the U-Ta compound U₂Ta [P6/mmm] was studied in PBEsol, where its elastic Debye temperature equals 320.0 K.

Within HSE06, Sn₃Ge₃Se₅Te [P4mm] is found to have an energy of formation of -0.24 eV/atom.

CoPt3 [Pm-3m] (spins parallel) was studied in AM05, where its volume equals 13.9 Å³/atom. Measurements on CoPt3 (Pm-3m) find a volume of 14.06 Å³/atom (diffraction).

Within PBEsol, Cs₂SrCdSb₂ (cesium strontium cadmium antimonide) [P4̄m2] is found to have a volume of 39.8 Å³/atom.

YTiF6 [Fm-3m] (+1% biaxial strain in the (110) plane) was studied in HSE06, where its calculated band gap equals 3.09 eV.

Th2FeSnN2As2 [P-4m2] was studied in PBEsol, where its density of states within about 0.2 eV of the Fermi level equals 0.315 states/eV per atom, its spin polarisation near the Fermi level equals -65.58 % and its largest spin moment on one atom equals 2.327 μB.

Within PBEsol, LuAuSnS3 [Cmcm] is found to have a volume of 22.8 Å³/atom.

AgCd₂AlSe₄ (silver cadmium aluminum selenide) [P1] (P1 order with 54% unlike pairs) was studied in PET-OMat-S (machine-learned potential), where its energy relative to the Cm order equals 9.588 meV/atom.

Within r²SCAN, the Cu-Pt-Au compound Cu₇PtAu [Imm2] (+0.8% biaxial strain in the (100) plane) is found to have a density of states within about 0.2 eV of the Fermi level of 0.309 states/eV per atom, an energy relative to the unstrained cell of 0.976 meV/atom and a mean in-plane stress, positive in tension of 1.859 GPa.

Cd4SnO5 [I4/mmm] was studied in PBEsol, where its calculated band gap equals 0.00 eV.

Within PET-OMAD-S (machine-learned potential), Pb4Ga4GeS12 [P-421c] is found to have a lowest optical phonon at the zone centre (negative if imaginary) of 27.84 cm⁻¹.

RbAuC₂ (rubidium gold carbide) [P4/mmm] was studied in PBEsol, where its bulk modulus equals 36 GPa.